DFT results

| formula | space group | case | measured | functional | calculated band gap [eV] |
|---|---|---|---|---|---|
| TiW2Al5 | No. 123 | - | - | optB88-vdW | 0.0 |
| Lu2CN2O2 | No. 164 | - | - | rVV10+U+SOC | 3.5 |
| TaVO5 | Pmc21 | - | - | HSE | 3.0 |
| MgAl2Se4 | No. 111 | ordered, space group P-42m | - | HSE | 3.1 |
| TaPt2Pd | Pmmn | - | - | r2SCAN+rVV10 | 0.0 |
| Mg5RhCu | No. 123 | - | - | r2SCAN+SOC | 0.0 |
| Fe2Ru9Pd | No. 123 | - | - | GGA-PBEsol | 0.0 |
| Hg3ZnS2Se2 | No. 35 | - | - | HSE | 0.7 |
| Hf3TiCr2Si4 | No. 38 | - | - | HSEsol+SOC | 0.0 |
| BaZnSb2 | No. 129 | - | - | HSE | 0.0 |
| WCo2Ni | No. 123 | uniaxial strain ε = +2.4% along [001] | - | r²SCAN | 0.0 |
| ZrTa2Fe3 | No. 123 | ε_biax = +2.4% in the (001) plane, all other strains zero | - | MN15-L | 0.0 |
| CBr4 | I-42m | - | - | r²SCAN | 3.2 |
| Cs2InBr4Cl | No. 107 | - | - | CAM-B3LYP | 6.5 |
| In2Ga2AlSb5 | No. 20 | (001) biaxial strain, ε = +1% | - | HSE | 0.6 |
| YBr3 | P63/m | on the lattice of CeBr3 | - | HSE | 4.4 |
| C10H5Cl2NO2 | No. 2 | under 3 GPa | - | evGW0@r2SCAN | 4.9 |
| CaGa2 | No. 191 | - | - | GW (G₀W₀@PBEsol) | 0.0 |
| PbHfO3 | No. 87 | under 5 GPa | PbHfO3 (perovskite, Pbam) at ambient pressure: band gap = 3.4 eV (optical measurement) | HSE | 3.1 |
| Ta3NbRu2 | No. 1 | - | - | HISS | 0.0 |
| V2Se3 | R-3 | - | - | GGA-PBEsol | 0.0 |
| open-framework Si (Si24) | Cmcm | +2.25% shear strain between [010] and [100] | unstrained Si (Si24, orthorhombic, Cmcm): band gap = 1.3 eV (direct, approximate value) | HSE | 1.0 |
| SO3 | No. 14 | (001) biaxial strain, ε = +2% | - | HSE06+D3(BJ) | 7.4 |
| SrCd2InGe | No. 107 | - | - | HSE | 0.0 |
| C6H6F8O6 | C2/c | at 2 GPa | - | mTASK | 6.1 |
| Ta2MoO8 | No. 35 | under 15 GPa | - | GLLB-SC | 3.1 |
| MgMnF6 | No. 225 | +−+− spin arrangement | - | HSE | 5.0 |
| MnAl2Si | P63/mmc | - | - | r²SCAN | 0.0 |
| CuAuBi2Te6 | Cm | +2.4% uniaxial strain along [001] | - | r²SCAN | 0.2 |
| Au2MoO4 | No. 227 | - | - | PBEsol+DMFT | 1.0 |
| CrMoAs2 | No. 26 | under 4 GPa | - | HSE | 0.0 |
| Ba3In2O6 | No. 139 | - | band gap = 2.8 eV (tetragonal, powder) | HSE | 2.1 |